{"compound": "B5Hf3In", "space_group": "P-6m2", "method": "DFT-r2SCAN", "formation energy [eV/atom]": -0.9}
{"compound": "AsCsSnTe", "space_group": "Pmn2_1", "method": "r2SCAN+rVV10", "net magnetic moment [μB/atom]": 0.0}
{"compound": "C3N2SrZr4", "space_group": "R-3m", "method": "DFT-r2SCAN", "theoretical band gap [eV]": 0.0}
{"compound": "Ba6O15Ti4", "space_group": "P4/nmm", "method": "r2SCAN+rVV10", "density [g/cm³]": 5.91, "energy above competing phases [meV/atom]": 19, "cohesive energy [eV/atom]": 6.30}
{"compound": "Mg13InTe7Se7", "space_group": "P1", "method": "HSEsol", "theoretical band gap [eV]": 1.6}
{"compound": "N6Ta3Zr", "space_group": "P2_1/m", "system": "(1 0 -2) slab", "method": "DFT-r2SCAN", "work function [eV]": 3.6}
{"compound": "B2Cd2IrRh4Si", "space_group": "P4/mbm", "method": "DFT-r2SCAN", "density [g/cm³]": 11.25, "energy above competing phases [meV/atom]": 6, "cohesive energy [eV/atom]": 5.26, "states at Fermi level [per eV per atom]": 0.23}
{"compound": "N40Ti33", "space_group": "P4/m", "method": "OFR2", "volume [Å³/atom]": 10}
{"compound": "WFePt2", "space_group": "P4/mmm", "method": "DFT-r2SCAN", "largest atomic moment [μB]": 2.99, "magnetisation [T]": 0.00, "size of the spin polarisation at Fermi level [%]": 0.00, "lead of parallel spins over the best other order [meV per magnetic atom]": -200}
{"compound": "Fe3Te4", "space_group": "I-42m", "method": "DFT-r2SCAN", "formation energy [eV/atom]": 0.0}
{"compound": "H2Mg3O12Si4", "space_group": "P-1", "method": "a hybrid's calculation of manganese's light (HSE06 ΔSCF on r2SCAN+U's structure, scaled to measurement)", "energy of Mn²⁺'s emission [eV]": 1.55}
{"compound": "pseudowollastonite-type O3SiSr", "system": "(1 0 0) slab", "method": "DFT-r2SCAN", "surface energy [J/m2]": 0.9}
{"compound": "Hf6Sn2C5", "space_group": "R-3m", "system": "(0001) surface", "method": "r2SCAN+rVV10", "surface energy [J/m2]": 0.7}
{"compound": "Cu2Sc2O5", "space_group": "Pna21", "system": "(101) surface", "method": "r2SCAN+U+rVV10", "remark": "may be polar", "surface energy [J/m2]": 1.6}
{"compound": "Y12AuTa3O28", "space_group": "P2", "system": "(101) surface", "method": "DFT-r2SCAN", "surface energy [J/m2]": 1.1}
{"compound": "N6Ru3Zr10", "space_group": "I4/mmm", "method": "DFT-r2SCAN", "net magnetic moment [μB/atom]": 0.0}
{"compound": "S30Ti29", "space_group": "Cm", "method": "DFT-PBEsol", "net magnetic moment [μB/atom]": 0.0}
{"compound": "InO5SbZn", "space_group": "Cmc2_1", "method": "DFT-HSE06", "theoretical band gap [eV]": 2.8}
{"compound": "antiperovskite InLa3O", "system": "(2 2 1) slab", "method": "r2SCAN+rVV10", "surface energy [J/m2]": 1.2}
{"compound": "Al3CuNd4O12", "space_group": "P-1", "method": "DFT-r2SCAN", "density [g/cm³]": 7.01, "energy above competing phases [meV/atom]": 27}
{"compound": "COZr2", "space_group": "P6_3/mmc", "system": "(10-10) slab", "method": "DFT-r2SCAN", "work function [eV]": 3.0}
{"compound": "IrNi6O8", "space_group": "Fm-3m", "method": "DFT-r2SCAN", "volume [Å³/atom]": 10}
{"compound": "Ba3O8", "space_group": "I4/mmm", "method": "DFT-r2SCAN", "remark": "the magnetic order is undecided", "largest atomic moment [μB]": 0.31, "magnetisation [T]": 0.00, "lead of parallel spins over the best other order [meV per magnetic atom]": -1}
{"compound": "Be2SiC2", "space_group": "P42/nmc", "method": "r2SCAN+rVV10", "density [g/cm³]": 2.85, "energy above competing phases [meV/atom]": 187, "cohesive energy [eV/atom]": 5.72}
{"compound": "SrTe2Tl2", "space_group": "R-3m", "method": "the study of doping limits (r2SCAN, against HSE06's band edges)", "p-type doping limit above the valence-band top [eV]": -0.89, "n-type doping limit below the conduction-band bottom [eV]": 1.01}
{"compound": "BeMgTe2", "space_group": "I-42d", "method": "DFT-HSE06", "theoretical least direct gap [eV]": 2.86, "theoretical band gap with spin-orbit coupling [eV]": 2.58}
{"compound": "Pd5AuSn2", "space_group": "P4/mmm", "method": "DFT-r2SCAN", "density [g/cm³]": 12.22, "states at Fermi level [per eV per atom]": 0.39}
{"compound": "AuZn4", "space_group": "I4/m", "method": "r2SCAN+rVV10", "shear modulus [GPa]": 26, "Young's modulus [GPa]": 72}
{"compound": "NiPd", "space_group": "Fd-3m", "method": "DFT-r2SCAN", "volume [Å³/atom]": 13}
{"compound": "C3Sn2Ti4", "space_group": "R-3m", "system": "(0001) slab", "method": "DFT-r2SCAN", "surface energy [J/m2]": 0.7}
{"compound": "Ca8FeNb10O39TiTl4", "space_group": "P1", "method": "r2SCAN+U", "remark": "the magnetic order is undecided", "largest atomic moment [μB]": 3.16, "magnetisation [T]": 0.05, "lead of parallel spins over the best other order [meV per magnetic atom]": 0.0}
{"compound": "N7Ti8", "space_group": "P4_332", "method": "DFT-PBEsol", "formation energy [eV/atom]": -1.9}